Simulation summary

Within DFT-r2SCAN, Sn₃Te₄ (Cmmm, orthorhombic) is found to have an enthalpy of formation of -0.21 eV/atom.

CsCl-type TlI was studied in PBE0, where its electronic dielectric constant equals 5.90, its min. optical phonon freq. (Γ point) equals 19 cm⁻¹ and its max. Gamma-point phonon frequency (incl. LO/TO splitting) equals 82 cm⁻¹. Experiment gives TlI (Cmcm) an electronic permittivity of 7.7 (square of refractive index, labelled sodium D line).

Within DFT-HSE06, GeSi₃O₈ (Immm, orthorhombic) is found to have a theoretical smallest valence-to-conduction band separation at the same k-point of 6.05 eV.

Pt₃Au₂ (R3̄m, rhombohedral) was studied in DFT-r2SCAN (remark: the magnetic order is undecided), where its maximum local magnetic moment equals 0.42 μB, its μ_0M_s equals 0.13 T, its abs((N_↑ − N_↓)/(N_↑ + N_↓)) at E_F equals 8 % and its energy gain of the FM state over the most stable alternative spin configuration equals 0.0 meV per magnetic atom.

Within the Boltzmann equation for a metal (on r²SCAN's electron-phonon coupling, with PBEsol's spin-orbit correction), Hf3ZrC2 (R-3m) is found to have an electron MFP at room temperature (r²SCAN, incl. SOC correction if any) of 4.8 nm, a r2SCAN electron-phonon resistivity at room temperature, SOC-corrected where applicable of 39.04 μΩ cm, an electrical resistivity of a square nanowire 8 nm wide at room temperature (r2SCAN, with any SOC correction) of 49.9 μΩ cm, an electron transport relaxation time τ_tr at room temperature (Drude model, r2SCAN, incl. any SOC correction) of 10.2 fs, a maximum-to-minimum directional resistivity ratio of 1.74 and an e-ph-limited resistivity at room temperature, minimised over current direction of 33.52 μΩ cm.

Within DFT-r2SCAN, Pu₂ZnGa₃ (P6₃/mmc, hexagonal) (remark: the magnetic order is undecided) is found to have a total magnetic moment per atom of 1.90 Bohr magnetons per atom.

Ca₂V₃O₈ (C2/m, monoclinic) was studied in DFT-r2SCAN (remark: without scattering by spins), where its lattice thermal conductivity κ_a at room temperature from r2SCAN BTE calculations equals 4.41 W/m·K, its r2SCAN lattice thermal conductivity κ_L in the b direction at room temperature from the phonon Boltzmann equation equals 4.30 W/m·K, its lattice contribution to the c-axis thermal conductivity at room temperature from Boltzmann transport theory at the r2SCAN level equals 5.15 W/m·K, its mean κ_lat at room temperature with no phonon–isotope scattering (r2SCAN phonon BTE) equals 4.68 W/m·K and its max. principal κ_L (300 K, BTE, r2SCAN) equals 5.30 W/m·K.

Within DFT-PBEsol, YAl₂ (Fd3̄m, cubic) is found to have an e-ph-limited resistivity at room temperature, minimised over current direction of 34.51 μΩ cm, a maximum-to-minimum directional resistivity ratio of 1.00, a ρ_ph(77 K) from Ziman's resistivity formula of 4.12 μΩ cm, a temperature coefficient of resistivity (TCR) due to electron-phonon scattering at room temperature of 0.381 % per K, a τ_Drude(300 K) of 11.3 fs and a plasma frequency (PBEsol) of 3.54 eV.

Within DFT-r2SCAN, LiSc₄Ge₄(121) surface (Pnma, orthorhombic) is found to have a surface formation energy of 1.21 J m-2.

Within r²SCAN+rVV10, B2 ScAl is found to have a mass density of 3.14 g/cc, a signed distance to the hull of all other phases (positive above) of -22 meV/atom, a cohesive energy E_c of 4.46 eV/atom and a DOS at the Fermi level of 0.36 per eV per atom.

ScMgMo (P4/nmm) was studied in r²SCAN with the coupling to phonons, where its linear specific heat coefficient γ_el (r2SCAN, incl. any SOC correction) equals 6.15 mJ/(mol K²).

Within AMSET (r²SCAN's bands fitted to HSE06's, with spin-orbit coupling), Cd3BeTe4 (I-42m) (temperature: 300, bands: hse06, carriers: electrons, doping: 19) is found to have an AMSET-calculated electron mobility μ_e at room temperature of 416 cm²/Vs, an AMSET-calculated n-type mobility at room temperature along the axis with the second-highest mobility of 424 cm²/Vs, a relative contribution of polar optical phonons to electron scattering in the pure crystal at room temperature of 97 %, a polar optical phonon scattering rate of electrons in the pure crystal at room temperature of 29.9 per ps, an electron mobility at n = 10¹⁹ cm⁻³ and 300 K (AMSET) of 430 cm²/Vs and an AMSET n-type conductivity at room temperature for n = 10¹⁹ cm⁻³ of 689 S/cm.

Zr₈Al(301) surface (I4/mmm, tetragonal) was studied in DFT-r2SCAN, where its workfunction equals 4.18 eV.

Within DFT-HSE06, Ag2ZnSiS4 (Pc) (temperature: 300) is found to have a largest principal value of the lattice thermal conductivity tensor at room temperature (HSE06, phonon BTE) of 0.87 W/m·K, a HSE06-BTE average κ_lat at room temperature with no isotope scattering of 0.82 W/m·K, a four-phonon scattering rate normalized to the total rate for heat-carrying phonons at room temperature (BTE at the HSE06 level) of 24.0 %, a phonon MFP at 50% of cumulative κ_L at room temperature from the HSE06 Boltzmann transport equation of 47.7 nm, a lattice thermal conductivity κ_a at room temperature (Boltzmann transport, HSE06 hybrid functional) of 0.85 W/m·K and a lattice thermal conductivity κ_b at room temperature from HSE06 BTE calculations of 0.75 W/m·K.

Within r²SCAN, Reuss's bound at 300 K, TaB (Cmcm) is found to have a r2SCAN-calculated K_Reuss at room temperature of 291.7 GPa. In the lab, TaB (Cmcm) shows a bulk modulus of 302 GPa (compression measurement).

Within Boltzmann equation in r²SCAN, with Cd's mass set to 65.4, chalcopyrite CdGeP2 (I-42d) (temperature: 300, mass of: Cd, mass: 65.4) is found to have a share of κ_lat due to interband phonon tunnelling at room temperature (r2SCAN, Boltzmann equation, mass substitution on one element) of 1.00 %, a four-phonon scattering fraction for heat-carrying modes at room temperature from the Boltzmann transport equation with r2SCAN and an altered atomic mass for one element of 12.0 %, a κ-weighted median phonon MFP at room temperature with mass substitution on one element (Boltzmann transport, r2SCAN meta-GGA) of 361.0 nm, a κ_ph,a (300 K, r2SCAN BTE, modified mass for one atomic species) of 20.57 W/m·K, a κ_l,b (300 K, BTE, r2SCAN, mass substitution on one element) of 20.57 W/m·K and a κ_ph ∥ c (300 K, phonon BTE, DFT-r2SCAN, modified mass for one element) of 21.33 W/m·K.